C6H16I2N2Pt (C2/c): calculated and measured properties

Volume. Calculations give 10.64 Å³/atom with r2SCAN+rVV10. Measurements give 10.77 Å³/atom (100 K, diffraction).